{"formula": "Al8Ni6Pt4TiZn", "sg": "P4/mmm", "xc": "r2SCAN", "volume [Å3/atom]": 12.9}
{"formula": "BiCs3Te3", "sg": "P2_13", "xc": "r²SCAN+rVV10", "volume [Å3/atom]": 49.1}
{"formula": "F4K3O2SnTl", "sg": "Aea2", "xc": "r²SCAN+rVV10", "volume [Å3/atom]": 17.4}
{"formula": "Ge2Si", "sg": "Cmcm", "xc": "r2SCAN", "volume [Å3/atom]": 21.8}
{"formula": "Ge22MoNaSn8Te32", "sg": "Cm", "xc": "r²SCAN+rVV10", "volume [Å3/atom]": 28.6}
{"formula": "magnesium ultraphosphate", "sg": "P-1", "xc": "r²SCAN+rVV10", "volume [Å3/atom]": 12.8, "measured": "MgP4O11 (P21/c): volume 12.92 Å³/atom (diffraction)"}
{"formula": "NaO3Rh", "sg": "R-3", "xc": "r2SCAN", "volume [Å3/atom]": 12.2}
{"formula": "DyO4Pa", "sg": "P4_2/mmc", "xc": "r2SCAN", "volume [Å3/atom]": 12.8}
{"formula": "Ca10CoCr9O40", "sg": "P1", "xc": "r²SCAN+U", "volume [Å3/atom]": 13.7}
{"formula": "CrMn2O6Sb", "sg": "P2_1/c", "xc": "r²SCAN+U", "volume [Å3/atom]": 10.6, "measured": "volume 10.63 Å³/atom (300 K, diffraction)"}
{"formula": "Pd2FeAl", "sg": "I4/mmm", "xc": "r2SCAN", "volume [Å3/atom]": 14.1}
{"formula": "yttrium metaborate", "sg": "P-1", "xc": "r²SCAN+rVV10", "volume [Å3/atom]": 10.1}